Calculated properties

Task: estimate the RPBE result for the (01-11) surface plane of trigonal SrMg2N2 (P-3m1, trigonal).
Answer: adsorption energy of H by RPBE -0.18 eV

Task: estimate the r2SCAN result for cubic copper(I) antimonide (I-43d, cubic).
Answer: shear modulus 22 GPa and Young's modulus 62 GPa

Task: estimate the r2SCAN result for trigonal Ra2Zr6N9 (P-31m, trigonal).
Answer: calculated band gap 0.00 eV

Q: What does r2SCAN give for tetragonal Y2AsO2 (P42/mnm, tetragonal)?
A: The volume is 19.2 Å³ per atom.

In the lab, ZrC (Fm-3m) shows a volume of 12.98 Å³/atom (298 K, diffraction).
Q: What does r2SCAN+rVV10 give for cubic zirconium(IV) carbide?
A: The volume is 13.0 Å³ per atom.

Q: What does HSE06 give for tetragonal Li2BaGeTe4 (I-42m, tetragonal)?
A: The calculated band gap is 0.87 eV.

Q: What does r2SCAN give for the (10-17) surface plane of rhombohedral Hf3C (R-3m, rhombohedral)?
A: The surface energy is 1.95 J/m².

Q: What does HSE06 give for orthorhombic CdIn2GeN4 (Pmn21, orthorhombic)?
A: The formation energy is 0.03 eV per atom.

Q: What does a learned potential, on slabs that it relaxed and DFT didn't give for Cs2Au3Sb3 (C2)?
A: The mean surface energy of the equilibrium shape, from slabs that a learned potential relaxed and DFT didn't is 0.24 J/m², the share of the equilibrium shape on its main form of face, from slabs that a learned potential relaxed and DFT didn't is 43 %, the flatness of the equilibrium shape, from slabs that a learned potential relaxed and DFT didn't is 1.45, the elongation of the equilibrium shape, from slabs that a learned potential relaxed and DFT didn't is 1.63 and the sphericity of the equilibrium shape, from slabs that a learned potential relaxed and DFT didn't is 0.82.

Q: What does r2SCAN+rVV10 give for monoclinic ordered Mg0.5Zn0.5GaAlTeSe3 (C2, monoclinic)?
A: The shear modulus is 23 GPa and the Young's modulus is 58 GPa.

Task: estimate the r2SCAN+rVV10 result for cubic Ba3BiI3 (I4132, cubic).
Answer: bulk modulus 15 GPa

Q: What does r2SCAN give for orthorhombic ZrMnFe (Imma, orthorhombic)?
A: The mean energy of a set of vacancies is 2.76 eV.

Task: estimate the r2SCAN result for the (001) surface of Na2PtCuAl4Si2 (I4/mmm).
Answer: work function 2.16 eV

In experiments on NbNi3 (δ), the formation enthalpy is -130 kJ/mol, or -0.33 eV/atom.
Q: What does r2SCAN give for hexagonal NbNi3 (P63/mmc, hexagonal)?
A: The formation energy is -0.27 eV per atom.

Task: estimate the r2SCAN result for the (310) surface plane of orthorhombic TlBa4In3O10 (Pma2, orthorhombic) (remark: may be polar).
Answer: surface energy 1.04 J/m²

Q: What does r2SCAN+rVV10 give for orthorhombic ordered Mg0.5Zn0.5BeTe2 (C2221, orthorhombic)?
A: The magnetic moment is 0.00 μB per atom.

Q: What does PBEsol give for SnTaS2 (R-3m)?
A: The formation energy is -0.88 eV per atom.

Q: What does r2SCAN+U give for Na15W4O20 (P-1)?
A: The density is 4.85 g/cm³ and the energy above competing phases is 29 meV/atom.

Task: estimate the r2SCAN+U result for monoclinic NiFe2Si2O8 (P21/c, monoclinic).
Answer: bulk modulus 135 GPa

Task: estimate the r2SCAN+U result for trigonal LiNi16IrO18 (P312, trigonal).
Answer: shear modulus 102 GPa and Young's modulus 261 GPa

Task: estimate the r2SCANh result for TlCu12In6Al5S24 (P1).
Answer: magnetic moment 0.00 μB per atom

Q: What does r2SCAN give for the (10-10) surface plane of Ni2In-type Zr2Al?
A: The work function is 3.52 eV.

Task: estimate the r2SCAN result for monoclinic Sc6Se5S (C2/m, monoclinic).
Answer: shear modulus 51 GPa and Young's modulus 128 GPa

Task: estimate the r2SCAN result for YGe3 (P-62m).
Answer: magnetic moment 0.00 μB per atom

Q: What does r2SCAN give for orthorhombic W3Se5S (Cmc21, orthorhombic)?
A: The magnetic moment is 0.00 μB per atom.

Task: estimate the HSE06 result for tetragonal NaLa5Si12O2N20 (P4, tetragonal).
Answer: calculated least direct gap 4.47 eV, density 4.57 g/cm³ and energy above competing phases 65 meV/atom

Q: What does r2SCAN+U give for double perovskite lanthanum magnesium titanate?
A: The bulk modulus is 158 GPa.

Q: What does r2SCAN+rVV10 give for orthorhombic LiAl4Sb4Br (Pmn21, orthorhombic)?
A: The magnetic moment is 0.00 μB per atom.

Q: What does r2SCAN give for MgZn2Be3S6 (Pc)?
A: The shear modulus is 43 GPa and the Young's modulus is 110 GPa.

Q: What does HSE06 give for trigonal InTh2N3 (P3m1, trigonal)?
A: The calculated band gap is 1.57 eV.

Task: estimate the r2SCAN result for La2UO6 (P212121).
Answer: bulk modulus 111 GPa

Task: estimate the r2SCAN+rVV10 result for the (0001) surface plane of trigonal Mo2CCl2 (P-3m1, trigonal).
Answer: surface energy 0.16 J/m²